DFT results

Within optPBE-vdW, cubic Ba2WInO6 in Fm-3m is found to have a Poisson's ratio νH in the Hill approximation of 0.290, a speed of sound (longitudinal, polycrystalline) of 5.586 km/s, a transverse wave speed cT in a polycrystalline solid of 3.039 km/s and a Debye temperature ΘD from the average sound velocity of 413.3 K.

Within HSE06, monoclinic HfTi2VN4 in Cm (in the HfZr2VN4 lattice) is found to have an electronic DOS in a window of about ±0.4 eV centered on the Fermi energy of 0.210 states/eV per atom, a spin polarisation in the vicinity of the Fermi level of -2.10 % and a highest spin magnetic moment among all atomic sites of 2.027 μ_B.

CFN in Imm2 (at 2 GPa) was studied in rVV10, where its atomic volume equals 13.4 Å^3/atom.

Within r2SCAN, monoclinic Rb4IrO4 in C2/m is found to have a magnetization M of 0.33 Bohr magnetons per atom.

A 2D slab of Zr3S4Se2 was studied in r2SCAN, where its VBM depth below vacuum equals 6.18 eV.

Within r2SCAN, ZnCuSn2O6 in R3 is found to have an atomic volume of 11.2 Å^3/atom.

Within LDA, hexagonal CaAs in P63/mmc (initial structure: NiAs type) is found to have a theoretical E_gap of 0.00 eV.

Within HSE06, LuAgS2 in I41md is found to have a theoretical lowest direct bandgap of 3.147 eV and an orientationally averaged effective hole mass (harmonic average) of 0.533 mₑ.

Within HSE06, triclinic AgInTeSe in P1 (P1 ordering, 58% unlike pairs) is found to have a mass per unit volume of 5.726 g/cm^3, an average nearest-neighbor distance of 2.677 Å, a length of lattice vector a of 7.598 Å, a unit-cell edge length b of 7.667 Å and a c of 8.984 Å.

trigonal MoVSSe3 in P3m1 was studied in LDA, where its electronic DOS in a window of about ±0.2 eV centered on the Fermi energy equals 0.579 states/eV per atom.

Within r2SCAN, BaSr2CaS4 in Cmmm (-1% biaxial strain in the (001) plane) is found to have an orientationally averaged effective hole mass (harmonic average) of 0.576 mₑ, a strain energy of 1.938 meV/atom and a mean in-plane stress σ∥ (positive = tensile) of -1.072 GPa.

Within r2SCAN, orthorhombic copper indium ditelluride in Pmn21 ((001) in-plane biaxial strain of +3%) is found to have a theoretical E_gap of 0.00 eV. In the lab, unstrained CuInTe2 (I-42d) shows a band gap of 1.06 eV.

trigonal Nb3SnS5Se3 in P3m1 was studied in LDA, where its electronic DOS in a window of about ±0.4 eV centered on the Fermi energy equals 0.516 states/eV per atom.

monoclinic NbHfPt2Te8 in C2/m was studied in HSEsol, where its electronic DOS in a window of about ±0.4 eV centered on the Fermi energy equals 0.334 states/eV per atom.

trigonal TaNbW2Se6Te2 in P3m1 was studied in rev-vdW-DF2 (remark: doubtful: it includes the strain energy of another functional's geometry), where its formation energy equals -0.39 eV atom⁻¹.

Within PBEsol, ScBi3Al2O9 in C2/m is found to have a formation energy of -2.13 eV atom⁻¹.

triclinic C3H6Cl6Si3 in P-1 was studied in rVV10 (remark: without LO-TO splitting), where its top zone-centre optical mode equals 3022 cm-1.

Within r2SCAN, hexagonal HfZrCu2Ga2 in P-6m2 is found to have an atomic volume of 16.2 Å^3/atom.

Within MACE-MPA-0 (machine-learned potential), hexagonal AuBiO2 in P63/mmc (remark: without LO-TO splitting) is found to have a top zone-centre optical mode of 519 cm-1.

Within HSE06, orthorhombic Hf4Ag3PdCu4 in Pmm2 is found to have a theoretical E_gap of 0.00 eV.

rhombohedral In2Ga2BAs5 in R3m was studied in MACE-MPA-0 (machine-learned potential), where its softest optical mode frequency at q = 0 (negative if unstable) equals 31.68 cm-1.

tetragonal Mn4Co2GaSi in P-4m2 ((001) in-plane biaxial strain of +2.4%, no out-of-plane cell relaxation) was studied in PBEsol+DMFT, where its largest long-lived d-shell local moment in the paramagnetic state equals 2.868 μ_B and its highest instantaneous on-site magnetic moment of the d electrons equals 3.183 μ_B.

8H-carborundum (shear strain of +1.8% between the [11-20] and [1-100] directions) was studied in CAM-B3LYP, where its theoretical lowest direct bandgap equals 7.114 eV and its median energy of optical transitions equals 12.07 eV. As measured, unstrained SiC (cubic, F-43m) has a smallest direct gap of 6.0 eV (300 K).

Within r2SCAN+rVV10, tetragonal Ni5GaSe2 in I4/mmm ((001) in-plane biaxial strain of -2%) is found to have a lattice strain perpendicular to the (001) planes of 2.046 %.